Simulation summary

When the (100) ordered SrS$_{0.8}$Se$_{0.2}$ surface (C2/m, No. 12) (12.3 Å thick film) is calculated with DFT (LDA) (remark: doubtful: it includes the strain energy of another functional's geometry), the surface energy σ is 1.29 J/m2.
We ran HISS on a neutral vacancy on the Au sublattice (VAu) in AuPdPtMg (Pmmm, No. 47) (cell size N$_{atoms}$ = 32) and found that its DOS within ~0.4 eV of E$_{F}$ is 0.329 states/eV per atom.
We ran DFT-r2SCAN on Pt substituting for Ag in AgAlO2 (P63/mmc) (1 in 8) and found that its theoretical largest energy gap near the Fermi level is 1.087 eV and its theoretical E$_{gap}$ (HOMO-LUMO) is 0.000 eV. Experimentally, AgAlO2 (Pna21) has an optical gap of 2.8 eV (give or take 0.1, at an unstated temperature, by diffuse reflectance, on a powder).
When a sheet of Hf2S3Se (Pm) (3 layers) is calculated with HSE06+D3, the nearest-neighbor distance averaged over all atoms is 2.552 Å, the thickness d from the bottommost to the topmost atom is 15.38 Å and the average interlayer distance d is 6.172 Å.
When the (110) ordered In$_{0.5}$Ga$_{0.5}$Bi surface (I-42d, No. 122) (9.2 Å thick film) is calculated with DFT-r2SCAN, the ionization potential (IP) is 4.25 eV.
We ran DFT-PBEsol on Ta2NbCo9 (R-3m) and found that its lattice parameter a is 5.091 Å, its unit-cell edge length c is 18.51 Å, its density is 11.81 g/cm3, its nearest-neighbor distance averaged over all atoms is 2.460 Å and its smallest interatomic separation is 2.404 Å.
When IrTi$_{3}$O (I4/mcm, No. 140) is calculated with DFT-r2SCAN, the DOS within ~0.4 eV of E$_{F}$ is 0.719 states/eV per atom.
When a neutral Nb-on-Pd antisite in NbFe2Pd (P4/mmm) (32-atom cell, from the pure elements) is calculated with DFT-r2SCAN, the defect formation enthalpy ΔH$_{f}$ is 1.38 eV.
When the (001) CrLa$_{2}$O$_{6}$ surface (C2/c, No. 15) (16.0 Å thick film) is calculated with DFT-HSE06, the theoretical energy gap is 3.28 eV. In experiments on bulk CrLa2O6 (C2/c), the band gap is 2.39 eV (powder, diffuse reflectance absorption edge).
When Sn4BiAsP (P21/m) is calculated with DFT-PBEsol, the average distance from P to its 6 nearest neighbors is 2.795 Å and the average distance from As to its 6 nearest neighbors is 2.867 Å.
When Bi$_{2}$GaHf$_{6}$ (P-62m, No. 189) is calculated with HSE12s, the DOS within ~0.4 eV of E$_{F}$ is 0.297 states/eV per atom.
When the (0001) Pd$_{6}$La$_{2}$B surface (P-3m1, No. 164) (10.6 Å thick film) is calculated with DFT-r2SCAN, the DOS within ~0.2 eV of E$_{F}$ is 0.272 states/eV per atom.